Computed values

Experimentally, Cu (Fm-3m) has a volume of 11.81 Å³/atom (diffraction). At the PBEsol level, cubic copper in Fm-3m shows a V/N of 11 Å3/atom.
According to HSE06, tetragonal ordered InAs₀.₅P₀.₅ in P-4m2 has a V/N of 27 Å3/atom.
At the r²SCAN+D4 level, Nb2PtTe6 in C2/m shows a V/N of 27 Å3/atom.
At the r2SCAN level, Mn2ZnC in P63/mmc shows a V/N of 11 Å3/atom.
Experimentally, Cu2CdGeS4 (Pmn21) has a volume of 19.85 Å³/atom (diffraction). According to r²SCANh, wurtzite-stannite copper cadmium germanium sulfide has a V/N of 20 Å3/atom.
According to r2SCAN, Rb2Cu2SnTe4 in Ibam has a V/N of 33 Å3/atom.
At the r2SCAN level, monoclinic Co₁₉Si₈B₄ in C2 shows a V/N of 10 Å3/atom.
According to r²SCAN+rVV10, monoclinic MgSb₂ in C2/m has a V/N of 27 Å3/atom.